Calculated properties

PET-OMat-S (machine-learned potential) predicts that monoclinic Al2InN3 (Cc, #9) has a volume per atom of 12.2 A^3/atom.
DFT (PBEsol) predicts that orthorhombic BiIn(010) (Pmmn, #59) (14.1 Å film) has a mean nearest-neighbour distance of 3.098 Å, a film thickness measured between the outermost atomic centers of 11.14 Å and a shortest interatomic distance of 3.093 Å.
MS-B86bl predicts that an atomically thin sheet of monoclinic Sb2STe2 (Pm, #6) (2 layers) (remark: doubtful) has a valence band maximum below the vacuum level of 5.09 eV.
DFT (r2SCAN) predicts that Zr2Pt2Ga (C2/c) has a volume per atom of 18.0 A^3/atom.
MACE-MPA-0 (machine-learned potential) predicts that monoclinic Ni2Ge3O8 (C2/m, #12) has a volume per atom of 10.7 A^3/atom.
DFT (LDA) predicts that a neutral H interstitial in Mo2CSi (P-6m2) (36-atom cell, from the pure elements) (remark: doubtful: it includes the strain energy of another functional's geometry) has a formation enthalpy of -0.12 eV.
SOGGA11 gives cobalt substituting for magnesium (6-fold site) in orthorhombic Mg2SiO4 (Cmc21, #36) (5% Co) a total magnetization of the cell of 2.998 μ_B and a highest spin moment of any atom of 2.550 μ_B.
HSE12s gives the (110) surface of PtCu2Al (F-43m) (6.3 Å film) an electron work function of 4.78 eV.
DFT (PBEsol) gives erbium substituting for tin (site 1 of 3) in monoclinic ordered Sn0.375Si0.625 (Pm, #6) (1 in 12) a lattice parameter along the a axis of 5.904 Å, a cell length b of 4.093 Å, a cell length c of 8.187 Å, an avg. dopant–NN distance (4 neighbors) of 2.872 Å and a relative change in volume per atom of -0.809 %.
HSE06+D3 gives an atomically thin sheet of monoclinic Ga5InTeSe5 (Cm, #8) (2 layers) (remark: doubtful) a valence band maximum below the vacuum level of 5.80 eV.
r2SCAN+D3(BJ) predicts that monoclinic ordered SnSe1.5Te0.5 (Cc, #9) has a calculated energy gap of 0.00 eV.
DFT (r2SCAN) gives a (100)-oriented slab of NiPtFe (about 8 Å thick (on the ordered crystal's own axes), with Co for the outermost Fe) an electron work function of 5.02 eV.
DFT (r2SCAN) predicts that hexagonal GaZr2(10-10) (P63/mmc, #194) (16.7 Å film) has an electron work function of 3.69 eV.
hybrid DFT (HSE06) predicts that a (10-10)-oriented slab of BaO (about 8 Å thick, with Pb for the outermost Ba) has a calculated lowest direct band-gap energy E_dir of 2.361 eV.
rSCAN gives monoclinic Cs2AsP2 (C2/m, #12) (remark: doubtful: it includes the strain energy of another functional's geometry) a ΔE_mix vs. Fmmm Cs2As3 and Fmmm Cs2P3 of 18.23 meV/atom.
hybrid DFT (HSE06) predicts that potassium substituting for molybdenum in scheelite-type MoCaO4 (1 in 8) (remark: doubtful) has a calculated widest DOS gap near the Fermi level E_F of 2.700 eV. Experiment gives undoped MoCaO4 (tetragonal scheelite, I41/a) a band gap of 4.5 eV (single crystal, optical absorption).
DFT (LDA) predicts that RbKCl2F12 (R-3) (remark: doubtful) has an electron effective mass of 3.19 m₀.
DFT (PBEsol) predicts that a neutral Si vacancy (site 4 of 7) in SiGe (P1) (28-atom cell, Ge-rich) has a formation enthalpy of 2.77 eV.
rev-vdW-DF2 gives a (11-20) film of YCuP (about 8 Å thick (on the ordered crystal's own axes)) an electron work function of 4.06 eV.
DFT (PBEsol) predicts that scandium substituting for lanthanum in monoclinic TaLaSr2O6 (P21/c, #14) (1 in 4) has a calculated widest DOS gap near the Fermi level E_F of 3.517 eV and a calculated E_gap (HOMO-LUMO) of 3.517 eV.
DFT (r2SCAN) predicts that W4Os8Ga3Sn (I4/mmm) (remark: doubtful: it includes the strain energy of another functional's geometry) has a ΔE_mix vs. P4/mmm WOs2Ga and P4/mmm WOs2Sn of 30.42 meV/atom.
DFT (r2SCAN) gives Co3Ni2Ag3 (Cmmm) a net magnetization of 0.87 Bohr magnetons per atom.
vdW-DF3-opt1 gives the (001) surface of ε1-Cu3Ge (Pmmn) (13.5 Å film) an electron work function of 4.74 eV. As measured, Cu3Ge (Pmmn) has a work function of 4.47 eV (epitaxial film on sapphire, average value, Kelvin probe force microscopy).
hybrid DFT (HSE06) predicts that tetragonal AuNi(001) (P4/nmm, #129) (6.9 Å film) has a net magnetization of 0.37 Bohr magnetons per atom.
DFT (PBEsol) gives La2C2O (C2/c) a near-Fermi-level density of states (DOS, window half-width ≈ 0.2 eV) of 0.381 states/eV per atom, a G_H of 28.05 GPa, a Hill Young's modulus E_H of 74.88 GPa, a Poisson's ratio (Voigt–Reuss–Hill average) of 0.335, a longitudinal sound velocity v_l (polycrystalline) of 4.447 km s⁻¹ and a transverse sound velocity v_t of the polycrystalline aggregate of 2.216 km s⁻¹.
DFT (PBEsol) gives rhombohedral AgPt2Sc4(10-11) (R-3m, #166) (11.8 Å film) an electron work function of 3.19 eV.
DFT (PBEsol) predicts that orthorhombic IrCo5Ti6 (Immm, #71) has a volume per atom of 13.1 A^3/atom.
DFT (r2SCAN) gives a neutral germanium vacancy defect (site 2 of 2) in monoclinic Si4C3Ge (Pm, #6) (32-atom cell) a near-Fermi-level density of states (DOS, window half-width ≈ 0.4 eV) of 0.104 states/eV per atom.
DFT (PBEsol) predicts that indium substituting for zirconium in monoclinic ZrO2 (1 in 16) has a calculated widest DOS gap near the Fermi level E_F of 3.575 eV and a calculated E_gap (HOMO-LUMO) of 0.000 eV. When undoped ZrO2 (P21/c) is measured, the band gap is 5.5 eV.
DFT (PBEsol) gives hexagonal ordered ZrSb0.5P0.5 (P63/mmc, #194) a near-Fermi-level density of states (DOS, window half-width ≈ 0.4 eV) of 0.302 states/eV per atom.
hybrid DFT (HSE06) gives a neutral interstitial hydrogen atom in triclinic HgCd6Te7 (P1, #1) (28-atom cell, from the pure elements) (remark: doubtful: it includes the strain energy of another functional's geometry) a formation enthalpy of 1.83 eV.
DFT (r2SCAN) predicts that orthorhombic Sn5In(010) (Cmmm, #65) (21.6 Å film) (remark: doubtful) has an E_surf of 0.41 J/m^2.